DFT results

A (100)-oriented surface of orthorhombic S1 Sc3 Se2 (space group Immm, no. 71) (5.6 Å thick layer) was studied in DFT-HSE06, where its density of states within about 0.2 eV of the Fermi level equals 0.430 states/eV per atom.
Within DFT-r2SCAN, V_Cd[0] (site 4 of 5) in trigonal ordered Cd0.625Zn0.375S (space group P3m1, no. 156) (48-atom supercell) is found to have a mean outward shift of the defect site's first shell of neighbours of -0.168 Å and a largest shift of a host atom of 0.216 Å.
Within DFT-PBEsol, a (100)-oriented surface of tetragonal Ge2 Ni2 Sm1 (space group I4/mmm, no. 139) (8.1 Å thick layer) is found to have a net moment of 1.15 μB per atom.
Within DFT-r2SCAN, monoclinic Ge2 Hf1 Pd2 Zr1 (space group Cm, no. 8) is found to have a density of states within about 0.4 eV of the Fermi level of 0.246 states/eV per atom and an energy of mixing from ZrPdGe and HfPdGe in the P63mc structure of -0.891 meV/atom.
Within SOGGA, monoclinic Cd1 Mg1 S1 Te1 (space group Cm, no. 8) is found to have an energy of formation of -0.70 eV per atom.
Within DFT-PBEsol, hexagonal Rh1 Ru3 (space group P-6m2, no. 187) is found to have a bulk modulus of 334 GPa.
La2Nb2O5S2 (space group I4/mmm) was studied in SevenNet-0 (machine-learned potential), where its energy of formation equals -2.61 eV per atom.
Within PET-OMat-S (machine-learned potential), hexagonal Hf6 Ni1 Se2 (space group P-62m, no. 189) is found to have a lowest optical phonon at the zone centre (negative if imaginary) of 69.22 cm⁻¹.
orthorhombic Ca2 O3 S1 Zn2 (space group Pmm2, no. 25) was studied in WC (remark: doubtful: the cell and its end members may not have kept one structure), where its energy of mixing from CaZnO2 and CaZnS2 in the Pmmn structure equals 172.5 meV/atom.
A neutral Cd interstitial in Cd2BiAsO6 (space group Cmc21) (40-atom cell) was studied in r2SCAN50 (remark: doubtful), where its theoretical widest gap near the Fermi level equals 3.588 eV.
Within PET-OMAD-S (machine-learned potential), tetragonal Rh2 Sc1 Si2 (space group I4/mmm, no. 139) is found to have a bulk modulus of 166 GPa.
B_Si in tetragonal Ag2 Be1 S4 Si1 (space group I-4, no. 82) (1 in every 5 substituted) was studied in DFT-HSE06 (remark: doubtful: it includes the strain energy of another functional's geometry), where its substitution energy equals 2.48 eV.
Pb_Al in double perovskite strontium aluminum niobate (1 in every 4 substituted) was studied in DFT-PBEsol (remark: doubtful), where its net spin moment of the cell equals 0.407 μB and its largest spin moment on one atom equals 0.077 μB.
When MoSe0.5S1.5 (alloy, P63/mmc) is measured, the optical gap is 1.79 eV (1 layer, photoluminescence). Within GW (G₀W₀@PBEsol), a two-dimensional (2D) nanosheet of monoclinic ordered MoSe0.5S1.5 (space group Pm, no. 6) (3-layer-thick film) is found to have a theoretical band gap of 1.39 eV.
Within SOGGA, monoclinic Co4 Mg1 Zr3 (space group C2/m, no. 12) is found to have a density of states within about 0.4 eV of the Fermi level of 0.667 states/eV per atom, a spin polarisation near the Fermi level of 15.94 % and a largest spin moment on one atom of 0.830 μB.
Within TM, Br_Te in orthorhombic S1 Sc1 Te1 (space group Cmcm, no. 63) (1 in every 12 substituted) is found to have a density of states within about 0.4 eV of the Fermi level of 0.313 states/eV per atom.
Within DFT-HSE06, orthorhombic indium antimonate (InSbO4) (space group Cmmm, no. 65) is found to have a theoretical band gap of 2.42 eV.
Within HSE03, a (100)-oriented surface of tetragonal N4 Nb1 Ti4 (space group I4/m, no. 87) (10.0 Å thick layer) is found to have a density of states within about 0.2 eV of the Fermi level of 0.397 states/eV per atom.
V_Rb[0] (12-fold site) in tetragonal Br7 Mn2 Rb3 (space group I4/mmm, no. 139) (24-atom supercell) was studied in DFT-r2SCAN (remark: not the ground state), where its mean outward shift of the defect site's first shell of neighbours equals 0.006 Å and its largest shift of a host atom equals 0.106 Å.
Within N12, a (100)-oriented surface of tetragonal Fe1 Nb2 (space group I4/mmm, no. 139) (6.2 Å thick layer) is found to have a net moment of 0.45 μB per atom.
Within DFT-PBEsol, tetragonal C1 Hf2 N4 Ti3 (space group I4mm, no. 107) is found to have a volume of 10.4 Å³ per atom.
Within optB86b-vdW, a (0001)-oriented surface of hexagonal Ga1 Mg2 (space group P6_3/mmc, no. 194) (21.6 Å thick layer) is found to have a density of states within about 0.2 eV of the Fermi level of 0.383 states/eV per atom.
monoclinic Pb1 S3 Sr2 (space group C2/c, no. 15) was studied in DFT-PBEsol, where its hole mass (harmonic mean over directions) equals 1.050 m_e and its median energy of the optical transitions equals 4.520 eV.
Br substituting for P in MoP (space group P3m1) (1 in 18) was studied in DFT-r2SCAN, where its substitution energy equals 3.77 eV.
V_In[0] in rhombohedral Bi1 In2 Te1 (space group R-3m, no. 166) (28-atom supercell, elemental reference states) was studied in DFT-PBEsol, where its defect formation energy equals 0.65 eV.
Within PBEsol+D3(BJ), the (100) surface of Cs2SbOF5 (space group I4mm) (9.5 Å film) is found to have an ionization potential of 5.70 eV.
Ba3ScHf2O9 (space group P-3m1) was studied in r2SCAN+SOC, where its density of states within about 0.4 eV of the Fermi level equals 0.618 states/eV per atom.
Within DFT-r2SCAN, Na substituting for Ca in Ca2PtAu (space group Fm-3m) (1 in 16) is found to have a lattice constant a of 7.057 Å, a mean distance from the doped site to its 8 nearest neighbours of 3.101 Å and a change in volume per atom of -0.436 %.
Within DFT-HSE06, Zr_i[0] in tetragonal Mg2 Ti1 Zr2 (space group I4/mmm, no. 139) (65-atom supercell) is found to have a density of states within about 0.4 eV of the Fermi level of 0.543 states/eV per atom.
triclinic Sb2 Se3 Sn6 Te1 (space group P-1, no. 2) was studied in DFT-PBEsol, where its density of states within about 0.4 eV of the Fermi level equals 0.488 states/eV per atom.
Sn_Al in β-Mn-type Mo3Al2C (1 in every 16 substituted) was studied in DFT-PBEsol (remark: doubtful: the cells may differ in a second way, such as a distortion that only some of them made, so their differences needn't come from the stated change), where its density of states within about 0.4 eV of the Fermi level equals 0.651 states/eV per atom.
Within DFT (LDA), AlB3N3As (space group Pm) is found to have a density of states within about 0.4 eV of the Fermi level of 0.161 states/eV per atom.